Calculated properties

Within PBEsol, alpha-germanium telluride (under biaxial strain of -1.6% in the (11-20) plane) (remark: without LO-TO splitting) is found to have a highest-frequency Γ mode without LO–TO splitting of 116 cm-1. As measured, unstrained GeTe (rhombohedral, R3m) has a highest zone-centre phonon of 123 cm⁻¹ (A1 mode, Raman).
Within GLLB-SC, perovskite cesium cadmium fluoride (under +3.6% shear between [001] and [110]) is found to have a computed Eg^dir of 7.160 eV.
Within LDA, Ge9Si (R3m, #160) is found to have a lattice parameter along the a axis of 3.958 Å, a c of 48.40 Å, a ρ of 5.173 g/cm^3, a ⟨dNN⟩ of 2.415 Å, a d_min(Si–first shell) of 2.381 Å and a largest Si–ligand distance in the first coordination shell of 2.408 Å.
Within PET-OMat-S (machine-learned potential), In2PAs (R3m, #160) is found to have a volume of 28.0 Å³/atom.
lanthanum silver oxide (LaAgO2) (R-3m, #166) (ε_[0001] = +1%, uniaxial) was studied in LDA, where its lowest zone-center optical phonon frequency (negative if imaginary) equals 87.24 cm-1.
Within PW91, cadmium mercury selenide (CdHgSe2) (P-4m2, #115) is found to have a lowest zone-center optical phonon frequency (negative if imaginary) of 28.19 cm-1.
Within r2SCAN, hexagonal WC (P-6m2) is found to have a volume of 10.4 Å³/atom. Experimentally, it has a volume of 10.32 Å³/atom (diffraction).
MgS (magnesium sulfide) (P63mc, #186) (under biaxial strain of -1.5% in the (0001) plane) was studied in PBEsol, where its (0001) out-of-plane strain equals 1.307 %.
A 2D sheet of SnZrSe2Te2 was studied in r2SCAN, where its DOS near EF (about ±0.2 eV) equals 0.237 states/eV per atom.
Within PBE, gallium aluminum phosphide (GaAlP2) (P-4m2, #115) is found to have a low-frequency dielectric constant of 11.6.
InAl3P2As2 (R3m) (at 4 GPa) was studied in PBE+D3, where its CBM effective mass equals 0.33 m_0.
Within PBE, cobalt nickel indium silicide (Co12Ni10InSi6) (F-43m, #216) is found to have a lattice parameter along the a axis of 11.13 Å.
Within LDA, Sn4S7Se (P3m1, #156) (under biaxial strain of +2.4% in the (0001) plane) (remark: doubtful: it includes the strain energy of another functional's geometry) is found to have an energy relative to the unstrained structure of 20.95 meV atom⁻¹.
Within rVV10, hafnium titanium niobium silicide (HfTi2NbSi8) (Pm, #6) is found to have a DOS near EF (about ±0.4 eV) of 0.375 states/eV per atom.
Sn2Ge3SiN8 (C2) (+1.2% biaxial strain in the (001) plane) was studied in MACE-MPA-0+D3(BJ) (machine-learned potential), where its volume equals 12.5 Å³/atom.
hafnium niobium carbide (HfNbC2) (P4/mmm, #123) was studied in PET-MAD-S 1.6 (machine-learned potential), where its volume equals 11.8 Å³/atom.
In2GaAlO6 (R3) was studied in HSE06@PBE, where its computed electronic band gap equals 3.45 eV.
Within PBE, the Pd-Pb compound Pd2Pb (P63/mmc, #194) is found to have a ΔEf of -0.12 eV atom⁻¹.
Within PBEsol, wurtzite gallium antimonide (P63mc, #186) (under an applied pressure of 2 GPa) (remark: doubtful: the gap is so narrow that the bands may be crossed or inverted) is found to have a computed electronic band gap of 0.14 eV. When GaSb (P63mc) is measured, the band gap is 0.84 eV (nanostructure, monochromated valence EELS onset).
Within r2SCAN, the W-Mo compound WMo (Cmme, #67) (under biaxial strain of +2% in the (100) plane) is found to have a largest Mo–ligand distance in the first coordination shell of 2.766 Å and a (100) out-of-plane strain of -1.400 %.
Within CHGNet 0.3.0 (machine-learned potential), HfSiS (P4/nmm, #129) (under an applied pressure of 6 GPa) is found to have a lowest zone-center optical phonon frequency (negative if imaginary) of 74.47 cm-1.
A 2D sheet of Cr2Te2P was studied in PBEsol (remark: not the ground state), where its DOS near EF (about ±0.2 eV) equals 0.409 states/eV per atom, its near-EF spin polarization equals 6.82 % and its largest on-site spin moment equals 1.895 μB.
manganese silver fluoride (Mn2AgF6) (P321, #150) was studied in PBE+U, where its volume equals 13.7 Å³/atom.
barium lead tin oxide (BaPbSn2O6) (Amm2, #38) (+1% biaxial (001) strain at constant perpendicular cell length) was studied in r2SCAN (remark: doubtful), where its hole effective mass (harmonic mean over directions) equals 1.455 m_0.
Within GFN1-xTB (tight binding), the Ta-W compound TaW7 (P2/m, #10) (ε_[001] = -0.75%, uniaxial) is found to have a volume of 16.7 Å³/atom.
In2SiS (R3m, #160) was studied in r²SCAN+SOC (remark: doubtful: it includes the strain energy of another functional's geometry), where its ΔEf equals -0.19 eV atom⁻¹.
Within r²SCAN+rVV10, MgZnSi2N4 (Pc) (at 5 GPa) is found to have a CBM effective mass of 0.36 m_0.
indium sodium oxide (In3Na5O4) (C2/m, #12) was studied in PBE, where its ΔEf equals -0.88 eV atom⁻¹.
TaNb3P4 (Cc) (Cc order with 50% unlike pairs) was studied in PBEsol, where its volume equals 15.5 Å³/atom.
Pt2Co2GeSi3 (Pm, #6) was studied in SevenNet-l3i5 (machine-learned potential), where its volume equals 13.8 Å³/atom.
NaAuCl2 (P3m1) was studied in MACE-MPA-0 (machine-learned potential), where its ΔEf equals -0.92 eV atom⁻¹.
Within LDA, cadmium zinc tungsten oxide (CdZnW2O8) (P2, #3) (ε_[010] = -3%, uniaxial) is found to have a volume of 11.3 Å³/atom.